First-principles data

When quadruple perovskite LaCu$_{3}$Fe$_{4}$O$_{12}$ is calculated with r2SCAN+U, the volume is 10.2 Å³/atom. In experiments on it, the volume is 10.25 Å³/atom (300 K, diffraction).